Calculated properties

| Compound | Symmetry | Case | experiment | Method | Remark | Result |
|---|---|---|---|---|---|---|
| monoclinic Si8C7Ge | Pm, monoclinic | neutral Si vacancy (site 4 of 8), 32 atoms per supercell, pure elements as reference | - | PET-OMAD-S (machine-learned potential) | - | formation energy 5.8 eV |
| tetragonal Ti3ZrN4 | P4/mmm, tetragonal | (110) surface, 6.5-Å-thick slab | - | GGA-PBEsol | - | calculated band gap 0.0 eV |
| monoclinic Ga2InP2As | Cm, monoclinic | (010) surface, 4.0-Å-thick slab | - | HSE06@PBE | - | electron affinity 3.4 eV |
| MoRe3S4Te4 | R3m | P substituting for S (next to 3 Re), 1 in 8 | - | r²SCAN | - | substitution energy 0.8 eV |
| tetragonal Hf2CN | P4/mmm, tetragonal | (110) surface, 6.8-Å-thick slab | - | GGA-PBEsol | - | density of states within about 0.2 eV of the Fermi level 0.238 states/eV per atom |
| monoclinic NiCoSi2 | P21, monoclinic | - | - | GGA-PBE | - | lattice constant a 4.460 Å; lattice constant b 4.467 Å; lattice constant c 4.469 Å |
| rhombohedral InAlSbBi | R3m, rhombohedral | (11-20) surface, 4.6-Å-thick slab | - | SCAN | - | ionization potential 4.9 eV |
| hexagonal NbTaC2 | P-6m2, hexagonal | (11-20) surface, 7.3-Å-thick slab | - | GGA-PBE | doubtful: it includes the strain energy of another functional's geometry | surface energy 2.4 J/m2 |
| BiTaTe4 | Pmn21 | (100) surface, 5.8 Å film | - | GGA-PBEsol | - | mean distance to the nearest neighbour 2.737 Å; distance between the film's outermost nuclei 4.818 Å; shortest distance between two atoms 2.605 Å |
| trigonal AlKGeO4 | P31c, trigonal | Ga atom occupying a Ge lattice site, 1/6 substitution | - | GGA-PBEsol | - | lattice constant a 5.273 Å; lattice constant c 9.020 Å; mean distance from the doped site to its 4 nearest neighbours 1.831 Å; change in volume per atom 0.847 % |
| hexagonal nickel nitride | P6322, hexagonal | neutral N self-interstitial, 24-atom host supercell, Ni-rich regime | - | vdW-DF2 | doubtful: it includes the strain energy of another functional's geometry | formation energy 3.5 eV |
| orthorhombic SnPd2Ge | Pmn21, orthorhombic | (100) surface, 7.1-Å-thick slab | - | SevenNet-0 (machine-learned potential) | - | surface energy 0.8 J/m2 |
| tetragonal Pb2SSe | P4/mmm, tetragonal | (110) surface, 6.0-Å-thick slab | bulk PbS0.5Se0.5 (alloy, Fm-3m): band gap 0.33 eV (300 K) | GGA-PBE | - | calculated smallest direct gap 1.343 eV |
| zinc-blende SiGe | - | (110) surface, 7.9 Å slab, dangling bonds saturated with H | - | PET-OMat-S (machine-learned potential) | - | surface energy relative to the bulk and H2 molecules 0.157 J/m² |
| trigonal Al3Pt2 | P-3m1, trigonal | Ga atom occupying an Al lattice site (11-fold site), -0.8% biaxial strain in the (0001) plane, 1/27 doping | - | r²SCAN | doubtful: it includes the strain energy of another functional's geometry | substitution energy 0.7 eV |
| AlCl3 | C2/m | - | formation enthalpy -166.2 kcal/mol (298 K) | DFT-LDA | - | formation energy -1.9 eV/atom |